At the HSE06 level, BiCd(OH)Te2·5H2O (Cm, #8) shows a theoretical lowest direct bandgap of 1.78 eV. According to r2SCAN, Cs4ZnSnBi2Te2 (C2/m) has a lattice thermal conductivity κ_a at 300 K from r2SCAN BTE calculations of 0.22 W/m-K, a b-axis lattice thermal conductivity at 300 K from the Boltzmann transport equation with r2SCAN of 0.65 W/m-K, a lattice thermal conductivity along the c axis at 300 K (BTE, r2SCAN) of 0.26 W/m-K, a mean free path above which phonons carry half of the heat at 300 K (Boltzmann transport, r²SCAN) of 14.8 nm, a lattice contribution to the thermal conductivity at 300 K (directional average, single isotope per element, r2SCAN + BTE) of 0.38 W/m-K and a fractional four-phonon contribution to the inverse lifetime of heat-carrying phonons at 300 K from Boltzmann transport theory at the r2SCAN level of 11.5 %. According to an optimally tuned hybrid (PBE-based), monoclinic gallium sesquisulfide has a tuned fraction of short-range exact exchange of 30.2 % and a quadratic spread of the Wannier function used to tune the functional of 2.02 Å². According to r2SCAN, Sc4BiSi2O4 (I4/mmm, #139) has a formation energy from the elements of -2.46 eV/atom. According to r2SCAN+rVV10, InBa11Sb2As7 (Iba2, #45) has a shear modulus of 21 GPa and an E of 51 GPa. At the r2SCAN level, NiPtO3 (nickel platinum oxide) (R3c, #161) shows a maximum atomic magnetic moment μ_max of 1.58 Bohr magnetons, a volume magnetization μ_0M of 0.00 T and a ferromagnetic stabilization energy relative to the lowest competing magnetic order of -36 meV per magnetic atom. At the r2SCAN+rVV10 level, SrCaSe2 (strontium calcium selenide) (R-3m, #166) shows a bulk modulus B_0 of 50 GPa. At the r2SCAN level, a (01-12) slab of Fe10Co3Si11 (iron cobalt silicide) (P3, #143) shows an E_surf of 2.14 J/m². At the DD-r2SCANH with spin-orbit coupling level, RbNaMgCl4 (rubidium sodium magnesium chloride) (Pmc2_1, #26) shows a theoretical bandgap energy of 8.45 eV. According to r2SCAN, Reuss's bound at 300 K, dimagnesium silicate (P-3m1, #164) has a B_R (300 K, r2SCAN) of 114.7 GPa. Experimentally, Mg2SiO4 (forsterite, Pnma) has a bulk modulus of 130 GPa. At the r2SCAN level, CuBe2AlTe4 (I-4) shows a ρ_calc of 5.16 g cm⁻³, an E_compound − E_competing phases of 12 meV/atom and a cohesion energy of 3.45 eV/atom. At the r2SCAN level, Pd6Au2O9 (palladium gold oxide) (C2/c, #15) shows a V/N of 13.2 Å³ per atom. According to Meep, on r2SCAN with the gap of HSE06, Tl2SnBr6 (thallium tin bromide) (Fm-3m, #225) has a 193 nm extinction ratio as a wire-grid polarizer of 33.8 dB and a wire-grid polarizer transmittance at 193 nm of 22 %. At the r2SCAN, at 300 K with vibrations level, nickel monosulfide (Fm-3m, #225) shows a r2SCAN volume at 300 K including vibrational effects of 16.87 Å³ per atom. In experiments on NiS (R3m), the volume is 13.96 Å³/atom (diffraction). At the r2SCAN level, a (010) slab of CdLi3GeP3 (Cc, #9) shows an E_surf of 0.63 J/m². According to r2SCAN, CeV4O12 (cerium vanadium oxide) (P4/nbm, #125) has a formation energy from the elements of -2.70 eV/atom. According to HSE06+D3, TeOBr2 (Imm2) has a theoretical lowest direct bandgap of 2.57 eV, a theoretical energy gap including spin-orbit interaction of 2.31 eV, a ρ_calc of 4.63 g cm⁻³ and an E_compound − E_competing phases of 187 meV/atom. According to G₀W₀@HSE06 with spin-orbit coupling, Hg3SeS2 (Pnma) (start: HSE06) has a G₀W₀ margin of the topological class of 0.85 eV and an E_inv (G0W0, negative for inverted bands) of 0.85 eV. According to r2SCAN+rVV10, the Pd-Bi compound Pd2Bi3 (I4/mmm, #139) has a formation energy from the elements of -0.19 eV/atom. According to HSE06, CsSi3As3 (Pmn21) has a theoretical bandgap energy of 1.30 eV. At the r2SCAN+rVV10 level, ZrSnF6 (zirconium tin fluoride) (R-3, #148) shows a V/N of 16.5 Å³ per atom. Experimentally, ZrSnF6 (P2/c) has a volume of 13.83 Å³/atom (295 K, diffraction). At the the Bethe-Salpeter equation (on r2SCAN's bands, from G0W0's gap) level, CH3NH3Na2InSi(BF4)2F6 (R3m) (gap: G0W0) shows a theoretical first bright exciton energy (based on the G0W0 gap) of 6.98 eV. According to AMSET without the carriers' screening of phonons (r2SCAN's bands fitted to HSE06's, with spin-orbit coupling), GaInTe3Se2 (Cm, #8) (temperature: 300, bands: hse06, carriers: electrons, doping: 19) has a Seebeck coefficient calculated with AMSET at 300 K and an electron concentration of 10¹⁹ cm⁻³ of -233 uV/K. According to HSE06, aluminum orthovanadate (C2/m, #12) (window: 80 245) has a strongest IR peak position (80–245 cm⁻¹, HSE06) of 222 cm^-1, an I_IR (strongest line within 80–245 cm⁻¹, HSE06) of 802 km/mol per formula unit, a HSE06 summed intensity of all IR-active modes within 80–245 cm⁻¹ per unit volume of 12.63 km/mol per Å³, an intensity of the strongest IR band between 80 and 245 cm⁻¹ relative to the total intensity of the whole IR spectrum (HSE06) of 10 % and a maximum phonon frequency ω_max at Γ (HSE06, no NAC) of 1023 cm^-1. According to Boltzmann equation in PET-OMat, on a structure that the potential relaxed and DFT didn't, MnRh2O4 (manganese rhodium oxide) (Fd-3m, #227) (temperature: 300) has an off-diagonal fraction κ_OD/κ_L at 300 K (phonon Boltzmann transport, MLFF) of 1.11 %, a four-phonon scattering rate normalized to the total rate for heat-carrying phonons at 300 K (BTE with MLP force constants) of 6.5 %, a Λ_50 at 300 K (phonon BTE, MLIP) of 90.7 nm, a lattice thermal conductivity along the a axis at 300 K from the Boltzmann transport equation with a machine learning interatomic potential of 32.35 W/m-K, a MLIP-BTE κ_l ∥ b at 300 K of 32.35 W/m-K and a lattice thermal conductivity κ_L in the c direction at 300 K from the phonon BTE with a machine learning interatomic potential of 32.35 W/m-K. According to HSE06, Li2Sn(OH)6·2H2O (P2_1/c, #14) has a theoretical bandgap energy of 6.33 eV. At the r2SCAN level, TiSn (P63/mmc) shows a ρ_calc of 6.22 g cm⁻³, an E_compound − E_competing phases of 219 meV/atom, a cohesion energy of 4.12 eV/atom and a density of states at the Fermi level of 0.45 per eV per atom. At the r2SCAN+rVV10 level, magnesium gallium selenide (R-3m, #166) shows a bulk modulus B_0 of 37 GPa. According to r2SCAN+U, CsCuO (Cmcm) has a shear modulus of 7 GPa and an E of 20 GPa. According to revTPSS, the Ta-W-Ru compound TaW4Ru (P4mm, #99) has a ρ_calc of 18.01 g cm⁻³ and a density of states at the Fermi level of 0.58 per eV per atom. According to r2SCAN, Be3Nb2N4 (P-3m1) has a V/N of 8.6 Å³ per atom. At the r2SCAN level, a (10-10) slab of Be2AlF7 (beryllium aluminum fluoride) (P312, #149) shows an E_surf of 0.70 J/m².